CdCl2, two-dimensional (2D) nanosheet by PBEsol => lattice parameter a 3.817 angstrom, average nearest-neighbour interatomic distance 2.627 angstrom, out-of-plane distance between the outermost atoms 2.859 angstrom, minimum first-shell coordination distance d_min of Cl 2.627 angstrom, longest Cl–X distance (X = first-shell neighbor) 2.627 angstrom
TaNbMo2 (P2/m, no. 10) by PBEsol => lattice parameter a 2.802 angstrom, length of lattice vector b 4.456 angstrom, c-axis lattice parameter 5.304 angstrom, D_calc 11.84 g/cm³, average nearest-neighbour interatomic distance 2.741 angstrom, lattice parameter β (conventional cell) 99.52 degrees
IrSb3 (Im-3, no. 204), -1.6% uniaxial strain along [111] by r2SCAN => lattice parameter a 9.305 angstrom, D_calc 9.196 g/cm³, average nearest-neighbour interatomic distance 2.625 angstrom, minimum first-shell coordination distance d_min of Ir 2.621 angstrom, longest Ir–X distance (X = first-shell neighbor) 2.636 angstrom, avg. transverse strain εT 0.438 % [observed: unstrained IrSb3 (CoAs3 type (skutterudite), Im-3): a = 9.249 Å; unstrained IrSb3 (skutterudite, Im-3): density = 9.35 g/cm³ (298 K, X-ray density)]
IrAl2 (P4/mmm), +2% biaxial strain in the (001) plane by PBE => lattice parameter a 4.376 angstrom, c-axis lattice parameter 2.796 angstrom, D_calc 7.636 g/cm³, average nearest-neighbour interatomic distance 2.596 angstrom, minimum first-shell coordination distance d_min of Ir 2.596 angstrom, longest Ir–X distance (X = first-shell neighbor) 2.796 angstrom
MgEuNdP3 (Pnma, no. 62) by PBE+U => lattice parameter a 7.520 angstrom, length of lattice vector b 4.305 angstrom, c-axis lattice parameter 17.49 angstrom
ScInAlN3 (C2/m, no. 12), -3.6% biaxial strain in the (100) plane by LDA => lattice parameter a 13.81 angstrom, length of lattice vector b 3.029 angstrom, c-axis lattice parameter 5.984 angstrom, D_calc 6.209 g/cm³, average nearest-neighbour interatomic distance 2.099 angstrom, minimum first-shell coordination distance d_min of N 2.058 angstrom
GaAl2N3 (C222, no. 21), +3% biaxial strain in the (100) plane by r2SCAN => lattice parameter a 4.264 angstrom, length of lattice vector b 13.64 angstrom, c-axis lattice parameter 4.545 angstrom, D_calc 4.164 g/cm³, average nearest-neighbour interatomic distance 1.917 angstrom, minimum first-shell coordination distance d_min of N 1.905 angstrom
Cd6S3Se2Te (Cm, no. 8), +0.5% uniaxial strain along [100] by LDA => lattice parameter a 15.69 angstrom, length of lattice vector b 4.214 angstrom, c-axis lattice parameter 10.01 angstrom, D_calc 5.503 g/cm³, average nearest-neighbour interatomic distance 2.543 angstrom, minimum first-shell coordination distance d_min of Cd 2.489 angstrom
NiCu3 (C2/m, no. 12), +0.75% biaxial strain in the (001) plane by PBEsol => lattice parameter a 8.349 angstrom, length of lattice vector b 2.525 angstrom, c-axis lattice parameter 4.294 angstrom, D_calc 9.316 g/cm³, average nearest-neighbour interatomic distance 2.483 angstrom, minimum first-shell coordination distance d_min of Cu 2.476 angstrom
W2MoReS8 (P-6m2, no. 187), -2% biaxial strain in the (0001) plane by PBE+D3(BJ) => lattice parameter a 3.086 angstrom, c-axis lattice parameter 24.35 angstrom, D_calc 7.495 g/cm³, average nearest-neighbour interatomic distance 2.396 angstrom, minimum first-shell coordination distance d_min of S 2.387 angstrom, longest S–X distance (X = first-shell neighbor) 2.404 angstrom
NiAs-type NbS (P63/mmc), +1% biaxial strain in the (0001) plane by r2SCAN => lattice parameter a 3.328 angstrom, c-axis lattice parameter 6.575 angstrom, D_calc 6.582 g/cm³, average nearest-neighbour interatomic distance 2.528 angstrom, minimum first-shell coordination distance d_min of Nb 2.528 angstrom, longest Nb–X distance (X = first-shell neighbor) 2.528 angstrom [observed: unstrained NbS (NiAs type, P63/mmc): a = 3.33, c = 6.39 Å]
chalcopyrite CuGaSe2 (I-42d) by PBE => lattice parameter a 5.672 angstrom, c-axis lattice parameter 11.26 angstrom, D_calc 5.339 g/cm³, average nearest-neighbour interatomic distance 2.440 angstrom, minimum first-shell coordination distance d_min of Ga 2.471 angstrom, longest Ga–X distance (X = first-shell neighbor) 2.471 angstrom [observed: a = 5.6 Å (chalcopyrite, X-ray diffraction), density = 5.57 g/cm³ (chalcopyrite, 298 K)]
AuAg2Bi2 (Cmce, no. 64), -2.4% biaxial strain in the (100) plane by r2SCAN => lattice parameter a 11.10 angstrom, length of lattice vector b 8.543 angstrom, c-axis lattice parameter 4.848 angstrom, D_calc 12.00 g/cm³, average nearest-neighbour interatomic distance 2.906 angstrom, minimum first-shell coordination distance d_min of Ag 2.803 angstrom
TaN (P-62m, no. 189), +1.5% biaxial strain in the (0001) plane by PBEsol => lattice parameter a 5.261 angstrom, c-axis lattice parameter 2.880 angstrom, D_calc 14.07 g/cm³, average nearest-neighbour interatomic distance 2.096 angstrom, minimum first-shell coordination distance d_min of N 2.060 angstrom, longest N–X distance (X = first-shell neighbor) 2.169 angstrom [observed: unstrained TaN (ε, hexagonal, P-62m): a = 5.191, c = 2.906 Å, density = 13800 kg/m³]
Cd4ZnSe2Te3 (Imm2, no. 44) by PBEsol => lattice parameter a 4.425 angstrom, length of lattice vector b 4.426 angstrom, c-axis lattice parameter 31.13 angstrom, D_calc 5.751 g/cm³, average nearest-neighbour interatomic distance 2.678 angstrom
orthorhombic tridymite (SiO2) (C2221, no. 20), +1.2% uniaxial strain along [100] by PBE => lattice parameter a 5.109 angstrom, length of lattice vector b 8.919 angstrom, c-axis lattice parameter 8.416 angstrom, D_calc 2.081 g/cm³, average nearest-neighbour interatomic distance 1.620 angstrom, minimum first-shell coordination distance d_min of Si 1.615 angstrom [observed: SiO2 (C2221): a = 5.034, b = 8.755, c = 8.212 Å (diffraction, on the paper's own axes); unstrained SiO2 (α-tridymite, C2221): density = 2.26 g/cm³ (natural mineral)]
Ti2CO2 (I-4m2), at 9 GPa by PBEsol => lattice parameter a 3.234 angstrom, c-axis lattice parameter 10.73 angstrom, D_calc 4.136 g/cm³, average nearest-neighbour interatomic distance 1.862 angstrom, minimum first-shell coordination distance d_min of C 2.010 angstrom, longest C–X distance (X = first-shell neighbor) 2.010 angstrom
FeMn2CSn (P4/mmm) by PBE => lattice parameter a 3.876 angstrom, c-axis lattice parameter 3.896 angstrom, D_calc 8.411 g/cm³, average nearest-neighbour interatomic distance 2.101 angstrom
Na2GdSi4 (Ima2, no. 46) by PBE+U => lattice parameter a 8.960 angstrom, length of lattice vector b 17.01 angstrom, c-axis lattice parameter 8.092 angstrom
LaYAl2O6 (I-42m, no. 121), +1.6% biaxial strain in the (001) plane by PBEsol => lattice parameter a 5.341 angstrom, c-axis lattice parameter 7.455 angstrom, D_calc 5.898 g/cm³, average nearest-neighbour interatomic distance 1.996 angstrom, minimum first-shell coordination distance d_min of Y 2.331 angstrom, longest Y–X distance (X = first-shell neighbor) 2.671 angstrom
LaLuAl2O6 (P4/mmm, no. 123) by PBE => lattice parameter a 3.745 angstrom, c-axis lattice parameter 7.487 angstrom, D_calc 7.334 g/cm³, average nearest-neighbour interatomic distance 2.012 angstrom
ThCoGa4 (Cmcm, no. 63), -1.5% uniaxial strain along [001] by r2SCAN => lattice parameter a 4.167 angstrom, length of lattice vector b 15.66 angstrom, c-axis lattice parameter 6.457 angstrom, D_calc 8.986 g/cm³, average nearest-neighbour interatomic distance 2.546 angstrom, minimum first-shell coordination distance d_min of Ga 2.307 angstrom
FeCoPdNi (Pmmm, no. 47), -3% uniaxial strain along [100] by PBEsol => lattice parameter a 3.452 angstrom, length of lattice vector b 3.642 angstrom, c-axis lattice parameter 3.722 angstrom, D_calc 9.930 g/cm³, average nearest-neighbour interatomic distance 2.509 angstrom, minimum first-shell coordination distance d_min of Fe 2.509 angstrom
NiFe (Pm-3m, no. 221), at 5 GPa by PBE => lattice parameter a 2.832 angstrom, D_calc 8.370 g/cm³, average nearest-neighbour interatomic distance 2.453 angstrom, minimum first-shell coordination distance d_min of Ni 2.453 angstrom, longest Ni–X distance (X = first-shell neighbor) 2.453 angstrom, ΔV/V -2.640 % [observed: NiFe (tetrataenite, P4/mmm) at ambient pressure: density = 8.275 g/cm³ (calculated from cell)]
Nb5Cu4Si4 (I4/m), -0.5% biaxial strain in the (001) plane by PBE => lattice parameter a 10.18 angstrom, c-axis lattice parameter 3.628 angstrom, D_calc 7.337 g/cm³, average nearest-neighbour interatomic distance 2.445 angstrom, minimum first-shell coordination distance d_min of Si 2.340 angstrom, longest Si–X distance (X = first-shell neighbor) 2.772 angstrom [observed: unstrained Nb5Cu4Si4 (I4/m): a = 10.191, c = 3.6 Å (diffraction)]
Fe4SnGe7 (Amm2, no. 38), -2% biaxial strain in the (100) plane by PBEsol => lattice parameter a 4.993 angstrom, length of lattice vector b 8.230 angstrom, c-axis lattice parameter 8.151 angstrom, D_calc 8.432 g/cm³, average nearest-neighbour interatomic distance 2.488 angstrom, minimum first-shell coordination distance d_min of Sn 2.584 angstrom
Si5C7 (Amm2, no. 38), at 2 GPa by rev-vdW-DF2 => lattice parameter a 6.441 angstrom, length of lattice vector b 2.823 angstrom, c-axis lattice parameter 16.37 angstrom, D_calc 2.506 g/cm³, average nearest-neighbour interatomic distance 1.666 angstrom, minimum first-shell coordination distance d_min of C 1.437 angstrom
MoAl3 (I4/mmm) by PBE => lattice parameter a 3.808 angstrom, c-axis lattice parameter 8.396 angstrom, D_calc 4.827 g/cm³, average nearest-neighbour interatomic distance 2.692 angstrom
Cd3HgTe4 (Pm, no. 6), +3% uniaxial strain along [010] by PBE => lattice parameter a 7.610 angstrom, length of lattice vector b 4.814 angstrom, c-axis lattice parameter 7.960 angstrom, D_calc 5.969 g/cm³, average nearest-neighbour interatomic distance 2.857 angstrom, minimum first-shell coordination distance d_min of Cd 2.851 angstrom
Hf2ZrTiN4 (P2/m), -2% biaxial strain in the (100) plane by PBEsol => lattice parameter a 5.516 angstrom, length of lattice vector b 3.088 angstrom, c-axis lattice parameter 5.342 angstrom, D_calc 10.65 g/cm³, average nearest-neighbour interatomic distance 2.196 angstrom, minimum first-shell coordination distance d_min of Zr 2.228 angstrom
rhombohedral Ba2BiTaO6, -3% biaxial strain in the (0001) plane by PBE => lattice parameter a 5.969 angstrom, c-axis lattice parameter 15.41 angstrom, D_calc 7.969 g/cm³, average nearest-neighbour interatomic distance 2.175 angstrom, minimum first-shell coordination distance d_min of Ba 2.711 angstrom, longest Ba–X distance (X = first-shell neighbor) 2.711 angstrom
orthorhombic InS (Pnnm, no. 58) by PBEsol => lattice parameter a 4.376 angstrom, length of lattice vector b 10.68 angstrom, c-axis lattice parameter 3.950 angstrom, D_calc 5.283 g/cm³, average nearest-neighbour interatomic distance 2.517 angstrom [observed: a = 4.451, b = 10.65, c = 3.946 Å (orthorhombic, single crystal, 275 K, single-crystal X-ray diffraction, on the paper's own axes), density = 5.2 g/cm³ (orthorhombic, 298 K)]